Computed values

Calculations on Tl5Zr8C6 in P2/m, monoclinic with r2SCAN meta-GGA yield a volume of 18 Å³ per atom.
With r2SCAN meta-GGA, we obtain for Y5AgBi3 in P63/mcm a volume of 27 Å³ per atom.
Calculations on W3TeF16 in P1, triclinic (no spin) with r2SCAN+rVV10 yield a volume of 16 Å³ per atom.
Calculations on spinel MgGa2O4 in Fd-3m with HSE06 hybrid DFT yield a volume of 10 Å³ per atom.
Calculations on MoO3 in P212121 with r2SCAN+U yield a volume of 13 Å³ per atom. In experiments on MoO3 (Pnma), the volume is 12.69 Å³/atom (diffraction).
Calculations on spinel Sc2CdS4 with r2SCAN meta-GGA yield a volume of 22 Å³ per atom.
Calculations on Ir3In29O48 in R-3, rhombohedral with HSE06 hybrid DFT yield a volume of 13 Å³ per atom.
Calculations on BaMnF4 in Cmc21 with r2SCAN+U yield a volume of 16 Å³ per atom. Experiment gives it a volume of 15.93 Å³/atom (255 K, diffraction).